compound	symmetry	system	observed	theory	remark	result
FLaTe(100) slab	No. 129	10.6 Å thick film	-	DFT-LDA	-	E_vac − E_VBM 4.52 eV
Ge₂O₃Se₅Sn₂	-	atomically thin sheet	-	HSE06 hybrid DFT	-	calculated E_gap 0.40 eV
face-centered cubic Pt	-	-	-	r2SCAN meta-GGA	doubtful	density of states within about 0.4 eV of the Fermi energy 1.475 states/eV per atom
HfTe₂	No. 12	-	-	PBE+D3(BJ)	-	a-axis lattice constant 6.732 Å; b 3.883 Å; lattice parameter c 6.564 Å; mass density 8.396 g/cc; average nearest-neighbor distance ⟨dNN⟩ 2.869 Å; Hf–neighbour distance averaged over the 6 closest atoms 2.870 Å
AlAs₃In₂(010) slab	No. 9	19.2 Å thick film	-	DFT (PBEsol)	-	E_vac − E_VBM 4.93 eV
Pb₂Ru(100) slab	No. 136	13.5 Å thick film	-	PW91	doubtful: it includes the strain energy of another functional's geometry	surface formation energy 0.90 J m-2
O₂Ti-II(001) slab	-	7.3 Å thick film	O2Ti (Pbcn): optical gap 3.18 eV (nanostructure, roughly, taken as an indirect gap, at an unstated temperature, by EELS and diffuse reflectance, on a nanocrystalline powder)	DFT (PBEsol)	-	calculated E_gap 2.19 eV
FeCr2O4	Fd-3m	neutral Fe-on-Cr antisite, 28-atom cell	-	DFT (PBE)	-	average outward movement of the atoms coordinating the defect site 0.069 Å; largest displacement of a host atom 0.077 Å
orthorhombic InS(001) slab	-	3.9 Å thick film	-	DFT (PBE)	-	E_vac − E_VBM 5.75 eV
CsCl-type TaW(110) slab	-	6.9 Å thick film	-	WC	doubtful: it includes the strain energy of another functional's geometry	surface formation energy 3.22 J m-2
Br₂Cl₆TaY	No. 1	-	-	PBE+D3(BJ)	-	average volume per atom 29.3 Å3/atom
CoNiPd(112̄0) slab	No. 156	3.9 Å thick film	-	r2SCAN meta-GGA	-	density of states within about 0.2 eV of the Fermi energy 0.913 states/eV per atom; spin polarization ratio near the Fermi energy -66.93 %; highest spin magnetic moment among all atomic sites 2.180 μ_B
rock-salt CTi	-	-	formation enthalpy -183.4 kJ/mol (298 K)	DFT (PBE)	-	formation energy -0.89 eV atom⁻¹
C₂WZr(112̄0) slab	No. 187	6.1 Å thick film	-	DFT (PBEsol)	-	surface formation energy 2.68 J m-2
NbO₈TaY₂	No. 3	-	-	DFT (PBE)	-	directional harmonic mean hole mass ⟨1/mh*⟩⁻¹ 1.855 mₑ; ΔE_mix vs. P2/c YNbO₄ and P2/c YTaO₄ 0.250 meV atom⁻¹
AlGaIn₂O₆	No. 187	Cd substituting for Ga (CdGa), 1/4 substitution	-	DFT (PBEsol)	-	substitution energy 4.31 eV
Ag₂Au₂Bi₃K₈Sb	No. 8	-	-	DFT (PBE)	-	directional harmonic mean hole mass ⟨1/mh*⟩⁻¹ 1.175 mₑ; ΔE_mix vs. C2/m K₄AgAuSb₂ and C2/m K₄AgAuBi₂ 0.641 meV atom⁻¹
LiAg2Cd	P4/mmm	(110) surface, 9.1 Å film	-	DFT (PBE)	-	density of states within about 0.2 eV of the Fermi energy 0.388 states/eV per atom
Heusler AlMn₂V(110) slab	No. 225	6.1 Å thick film	-	MACE-MPA-0 (machine-learned potential)	-	surface formation energy 2.32 J m-2
Al₂As₄In₃N(010) slab	No. 160	4.0 Å thick film	-	PBE+D4	doubtful: it includes the strain energy of another functional's geometry	surface formation energy 0.58 J m-2
zinc-blende CdS(110) slab	No. 216	4.2 Å thick film	bulk CdS (sphalerite, F-43m): band gap 2.42 eV (298 K)	HSE06@PBE	-	calculated E_gap 3.00 eV
4H-Ag(0001) slab	-	4.8 Å thick film	-	DFT-LDA	doubtful	density of states within about 0.2 eV of the Fermi energy 0.302 states/eV per atom
GaAl5N6	R3	neutral H interstitial, 48-atom cell	-	DFT (PBE)	-	net μ_spin per cell 1 μ_B; highest spin magnetic moment among all atomic sites 0.263 μ_B
wurtzite AlAs	P63mc	neutral As interstitial, 36-atom cell, Al-rich	-	DFT-LDA	doubtful: it includes the strain energy of another functional's geometry	E_f 3.51 eV